First-principles data

Task: estimate the PBE result for rock-salt AgCl (space group Fm-3m) (+3% biaxial strain in the (110) plane, other dimensions held).
Answer: lowest ω_opt(Γ) (< 0 if imaginary) 49.32 cm⁻¹, mean electronic dielectric constant ε_∞ 4.771 and orientationally averaged refractive index in the long-wavelength limit 2.184
Experimentally, unstrained AgCl (Fm-3m) has an electronic permittivity of 4 and a refractive index of 2.01 (infrared window material).

Q: What does PBE+D3(BJ) give for CdI2-type hafnium disulfide (+1% axial strain in the [11-20] direction)?
A: The lowest ω_opt(Γ) (< 0 if imaginary) is 149.6 cm⁻¹.